rock-salt MgO, Cu replacing Mg (Cu(Mg)), 1 in 16 by PBEsol → unit cell dimension a 4.210 Å, average of the 6 shortest interatomic distances from the doping site 2.128 Å, change in cell volume per atom 0.028 %
Cs (Fm-3m) by PBEsol → volume 109.6 Å³ per atom [experiment: Cs (Im-3m): volume 110.45 Å³/atom (5 K, diffraction)]